Calculations on orthorhombic CoNiPt2 (Cmmm, No. 65) (biaxially strained by +1.5% in the (100) plane, cell otherwise fixed) with PBEsol (remark: not the ground state) yield a mean distance to the nearest neighbour of 2.637 Å, a shortest distance from Pt to its first shell of neighbours of 2.637 Å and a longest distance from Pt to its first shell of neighbours of 2.724 Å.
With LAK, we obtain for GaB4P5 (Cm) a mean electron mass of 0.31 electron masses.
Calculations on a nanosheet of AlCl3 with PBEsol (remark: doubtful) yield a mean electron mass of 1.37 electron masses.
With r²SCAN, we obtain for triclinic AlGa2InN6Y2 (P1, No. 1) (biaxially strained by +1.6% in the (001) plane, cell otherwise fixed) a hole mass (harmonic mean over directions) of 1.559 m_e.
With PBEsol, we obtain for trigonal CrHfN3Zr (P3m1, No. 156) a net moment of 0.0 μB per atom.
With PBE, we obtain for monoclinic CGeSiSn (Cm, No. 8) (+1.5% [001] uniaxial strain, lateral dimensions fixed) a mean distance to the nearest neighbour of 2.110 Å, a shortest distance from Si to its first shell of neighbours of 1.812 Å and a longest distance from Si to its first shell of neighbours of 1.867 Å.
With LDA, we obtain for hexagonal PtSiV (P6_3/mmc, No. 194) (under biaxial strain of +1.5% in the (0001) plane) a net moment of 0.1 μB per atom.
With GW (G0W0@PBE), we obtain for InGa2BN4 (P3m1) a calculated band gap of 1.7 eV.
Calculations on monoclinic GaIn2N4Y (Pm, No. 6) with GLLB-SC yield a mean electron mass of 0.16 electron masses.
With MACE-MPA-0 (machine-learned potential), we obtain for tetragonal O6Pb2SnTi (P4/mmm, No. 123) (remark: without LO-TO splitting) a top optical phonon of 704 cm⁻¹.
Calculations on TlGaPAs (P3m1) with PET-OMat-S (machine-learned potential) yield a shear modulus (Hill average) of 25.58 GPa, a Young's modulus (Hill average) of 65.82 GPa, an elastic constant C11 of 82.97 GPa, an elastic constant C12 of 37.69 GPa, an elastic constant C13 of 27.58 GPa and an elastic constant C33 of 112.7 GPa.
Calculations on a nanosheet of BiSbTe3 (ε_biax = +1.5% in plane) with LDA yield a calculated band gap of 0.6 eV.
Calculations on C14 ZrMn2 (P63/mmc) (spins alternating (11-20) planes) with PBEsol yield a volume of 14 Å³ per atom.
Calculations on Al2ScInN4 (P2/m) with PBEsol yield a volume of 10 Å³ per atom.
With PBE, we obtain for a nanosheet of MoO6W an energy of formation of -2.0 eV per atom.
With Stillinger-Weber (force field), we obtain for CdZn5S3Se3 (Cm) (+3% biaxial strain in the (100) plane, other dimensions held) an energy relative to the unstrained cell of 22.95 meV/atom and a mean in-plane stress, positive in tension of 5.234 GPa.
Calculations on orthorhombic Ag6GaSb (Pmm2, No. 25) with PBEsol yield a lowest optical phonon at the zone centre (negative if imaginary) of 60.15 cm⁻¹.
Calculations on cubic HfO6Pb2Ti (Fm-3m, No. 225) with LDA+U yield a mean electron mass of 0.26 electron masses.
Calculations on orthorhombic Cd2MgTe5Zn2 (Imm2, No. 44) (under biaxial strain of +1% in the (001) plane) with PBEsol yield a hole mass (harmonic mean over directions) of 0.213 m_e, an energy relative to the unstrained cell of 0.820 meV/atom and a mean in-plane stress, positive in tension of 0.458 GPa.
With r²SCAN, we obtain for orthorhombic tridymite (O2Si) (C222_1, No. 20) (uniaxial [100] strain of -0.8%) (remark: without LO-TO splitting) a top optical phonon of 1258 cm⁻¹. Measurements on unstrained O2Si (rutile (stishovite), P42/mnm) find a highest zone-centre phonon of 967 cm⁻¹ (Raman scattering).
Calculations on a nanosheet of GeSe (ε_biax = +1.5% in plane) with r²SCAN yield an electron affinity of 3.5 eV.
With PBE, we obtain for trigonal HgMg3S3Se (P3m1, No. 156) a density of 3.732 g/cm³, a mean distance to the nearest neighbour of 2.501 Å, a lattice constant a of 4.138 Å, a lattice constant c of 13.46 Å and a mean distance from the Mg site to its 4 nearest neighbours of 2.518 Å.
Calculations on Bi2Cr2Fe2O9 (P21/c) with PBE+U yield a volume of 14 Å³ per atom.
Calculations on NbWGeSi3 (Amm2) with PBEsol yield a density of states within about 0.2 eV of the Fermi level of 0.265 states/eV per atom.
Calculations on trigonal AsB2GaN2 (P3m1, No. 156) (constrained to the GaB2N2P lattice) with LDA yield a mean distance to the nearest neighbour of 1.627 Å and a mean distance from the As site to its 3 nearest neighbours of 1.920 Å.
With SevenNet-0 (machine-learned potential), we obtain for beta-AgLi (Pm-3m, No. 221) a volume of 16 Å³ per atom. Measurements on AgLi (Pm-3m) find a volume of 15.90 Å³/atom (diffraction).
Calculations on monoclinic Hg4SSe3 (Cm, No. 8) (constrained to the Cd4SSe3 lattice) with PBEsol yield a mean distance to the nearest neighbour of 2.584 Å and a mean distance from the Hg site to its 4 nearest neighbours of 2.610 Å.
With PET-OMat-S (machine-learned potential), we obtain for rock-salt CaO (Fm-3m) (at 9 GPa) (remark: without LO-TO splitting) a top optical phonon of 306 cm⁻¹. When CaO (Fm-3m) at ambient pressure is measured, the highest zone-centre phonon is 311 cm⁻¹.
With PBE+D3(BJ), we obtain for trigonal Ga3InS4 (P3m1, No. 156) a mean electron mass of 0.18 electron masses.
Calculations on tetragonal O3PbZr (P4mm, No. 99) (biaxially strained by -2.25% in the (001) plane, cell otherwise fixed) with PBE yield a calculated band gap of 2.2 eV.
Calculations on W4SSe7 (P3m1) (+1% biaxial strain in the (0001) plane) with GFN1-xTB (tight binding) yield a volume of 19 Å³ per atom.
Calculations on trigonal Ga2InP3 (P3m1, No. 156) with PBEsol (remark: doubtful) yield a mean electronic relative permittivity of 11.20 and a long-wavelength refractive index (mean over directions) of 3.346.